Al2 Ga1 In1 Sb4 (space group P222), +3.38% [010]/[100] shear strain by PBEsol → calculated energy band gap 0.00 eV
C10H10Fe (space group P21/c), at 1 GPa by HSE06+D3 → calculated energy band gap 4.84 eV
Li1 Rh7 (space group Fm-3m) by r2SCAN+D3(BJ)-ATM+SOC → calculated energy band gap 0.00 eV
Mg4VO5 (space group I4/m), spins parallel by PBE0-1/3 → calculated energy band gap 4.40 eV
Al1 Cd2 (space group Immm) by sX-LDA → calculated energy band gap 0.00 eV
Mn2 Se4 Sn1 (space group I-42m), same cell size and shape as Mn<sub>2</sub>GeSe<sub>4</sub> by r2SCAN (remark: doubtful: it relaxed to a cell whose proportions differ from the given one's by over 8%) → calculated energy band gap 1.60 eV
SrCuCd2F8 (space group Cmmm) by HSE06 → calculated energy band gap 4.34 eV
ScTaO4 (space group Cmmm), +2% uniaxial strain along [010], other dimensions held by B3LYP → calculated energy band gap 4.11 eV
Au6 In1 Sn1 (space group Cmmm), +1.5% [100]/[010] shear strain by AM05 → calculated energy band gap 0.00 eV
GeS2 (space group P42/nmc) by mTASK → calculated energy band gap 2.67 eV [lab value: GeS2 (amorphous): optical gap = 3.15 eV]
ruthenium diboride (RuB<sub>2</sub>) (space group Pmmn) by PBEsol+DMFT → calculated energy band gap 0.00 eV [lab value: band gap = 0 eV (orthorhombic layered, puckered boron honeycomb, metallic, no gap)]
Mg5 O1 Se4 (space group Immm) by HSE12 → calculated energy band gap 2.56 eV